Simulation summary

Within HSE06+BSE, Sc2Se2O6ClF (Pm) is found to have a binding energy E_b of the lowest-energy direct exciton of 1.419 eV, a lowest dipole-allowed exciton energy of 4.292 eV and a n(589 nm) with excitonic effects of 1.985.

Mg2Zn5STe6 (R3m) was studied in PBEsol (remark: doubtful), where its unit-cell parameter c equals 74.21 Å.

Within PBEsol, InGa2P3 (Cmc2_1) (remark: without LO-TO splitting) is found to have a highest-frequency Γ mode without LO–TO splitting of 379 cm⁻¹.

Ga2AlAs3 (Cmc2_1) was studied in PBEsol, where its volume equals 22.7 Å³ per atom.

CaMnF6 (R-3m) (on the lattice of SrMnF6) was studied in PBEsol, where its largest atomic spin magnetic moment equals 2.493 μB.

Ga2O3 (Ia-3) was studied in r2SCAN, where its density equals 6.264 g/cm^3, its mean nearest-neighbour (NN) spacing equals 1.938 Å, its a-axis lattice constant equals 9.264 Å and its average distance from the Ga site to its 6 nearest neighbors equals 1.997 Å. Measurements on Ga2O3 (Ia-3) find a = 9.255 Å (film, X-ray diffraction). Measurements on Ga2O3 (α, R-3c) find a density of 6.48 g/cm³ (293 K).

WV2Si6 (C222) was studied in r2SCAN (remark: without LO-TO splitting), where its highest-frequency Γ mode without LO–TO splitting equals 453 cm⁻¹.

LiMoOsAl (F-43m) was studied in PBEsol, where its isotropic Poisson ratio (VRH) equals 0.288, its longitudinal wave speed c_L in a polycrystal equals 5.840 km s⁻¹, its transverse elastic wave velocity in the polycrystal equals 3.186 km s⁻¹ and its θ_D from the mean sound velocity equals 443.3 K.

Within PBEsol+D3(BJ), rock-salt CaTe (Fm-3m) (-2.4% biaxial strain in the (001) plane) is found to have a strain energy E_s of 14.73 meV per atom and a half-trace of the in-plane stress tensor (compression negative) of -3.372 GPa.

Ga2Al4PNAs4 (Cm) (sheared by +4.5% between the [001] and [010] axes) was studied in PET-MAD-S 1.6 (machine-learned potential), where its strain energy E_s equals 6.646 meV per atom and its σ_shear equals 2.400 GPa.

Within HSE06+D3, CuC2N3 (Cmcm) is found to have a calculated bandgap energy of 3.87 eV.

Within SCAN, Sr2Al2O5 (C2/m) (remark: doubtful: it includes the strain energy of another functional's geometry) is found to have a heat of formation of -3.24 eV atom⁻¹.

Zn2Ga2O5 (R3m) (+3% (10-10) biaxial strain, out-of-plane dimension fixed) was studied in r2SCAN (remark: without LO-TO splitting), where its highest-frequency Γ mode without LO–TO splitting equals 636 cm⁻¹.

SiGe5O12 (P1) was studied in r2SCAN, where its low-frequency dielectric constant equals 5.9.

Mg2Hf3GeO10 (Cm) was studied in PBEsol, where its low-frequency dielectric constant equals 13.6.

Within SevenNet-l3i5 (machine-learned potential), Ta3Ti2CN4 (P3m1) is found to have a volume of 10.7 Å³ per atom.

Within LDA, Sr3Ta2O8 (R-3m) (remark: doubtful) is found to have a hole effective mass (harmonic mean over directions) of 2.136 m_0.

TiCoGe (P-62m) (uniaxially strained by -3.6% along [11-20]) was studied in optB88-vdW, where its density of states within about 0.2 eV of the Fermi energy equals 0.808 states/eV per atom and its largest atomic spin magnetic moment equals 0.000 μB.

tungstenite (tungsten disulfide) (P6_3/mmc) was studied in LDA (remark: without LO-TO splitting), where its highest-frequency Γ mode without LO–TO splitting equals 441 cm⁻¹. Measurements on it find a highest zone-centre phonon of 438.3 cm⁻¹ (powder, 300 K, infrared reflectance).

AuZn5 (P-62m) (P = 10 GPa) was studied in TM (remark: doubtful: the cell isn't fully relaxed), where its volume equals 13.2 Å³ per atom.

Within PBEsol, NaLiCu2S2 (Imm2) is found to have an average electron effective mass of 0.14 m_0.

Within TM, ReO3-type CaHfF6 is found to have a volume of 19.2 Å³ per atom.

Within r2SCAN+D3(BJ), Al2Si2AsP (Cm) is found to have a hole effective mass (harmonic mean over directions) of 0.279 m_0 and a ΔH_mix relative to AlSiP (P3m1) and AlSiAs (P3m1) of 1.232 meV per atom.

HfCuNiAl (F-43m) was studied in PBEsol, where its volume equals 14.0 Å³ per atom.